Computed values

Formula, Symmetry, System, expt., Functional, Result
21H-SiC, P3m1, +1% biaxial strain in the (0001) plane, unstrained SiC (R3m): volume 10.36 Å³/atom (diffraction), SevenNet-0 (machine-learned potential), average volume per atom 10.7 Å3/atom
CoNi, C2/m, -, -, DFT (r2SCAN), theoretical density 9.204 g cm⁻³; avg. NN distance rNN 2.438 Å; length of lattice vector a 9.107 Å; lattice parameter b 2.440 Å; lattice parameter c 4.336 Å; angle between the a and c axes of the conventional cell 118.2 °
Ti6IrCo, I4/mmm, -, -, DFT (PBEsol), length of lattice vector a 4.248 Å; lattice parameter c 13.28 Å; theoretical density 7.465 g cm⁻³; avg. NN distance rNN 2.654 Å; shortest Ti–X distance (X in the first shell) 2.612 Å; longest center-to-vertex distance in the Ti coordination polyhedron 3.322 Å
V2FeCu5, P-4m2, -, -, DFT (PBEsol), mean density of states in a window of roughly ±0.2 eV centred on EF 0.807 states/eV per atom; spin polarization near the Fermi level 5.71 %; largest single-site spin moment (m_max) 1.522 μ_B
YNiAl4Sn2, R-3m, -, -, hybrid DFT (HSE06), formation enthalpy -0.40 eV/atom
Fe7Al2, P-3m1, -, -, EAM (force field), average volume per atom 12.4 Å3/atom
Ca2ZnO3, P-3m1, -, -, rMS-RPBEl, formation enthalpy -2.19 eV/atom
GaInO3, Cmcm, -, "GaInO3 (β-Ga2O3 type, C2/m): band gap 3.3 eV (approximate)", hybrid DFT (HSE06), computed band gap 2.73 eV
C3H3N7O3, P-1, "(100) biaxial strain, ε = +0.8%", -, HSE06+D3, electron band mass 8.01 m_e
Pt2Mg3, P-3m1, -, -, AM05, compression modulus 93 GPa
MnCoPd2Ni2, P2/m, -0.75% [010] uniaxial strain, -, DFT (r2SCAN), average volume per atom 12.7 Å3/atom
Co3NiGa2, P-3m1, on the lattice of Rh3NiGa2, -, DFT (r2SCAN), computed band gap 0.00 eV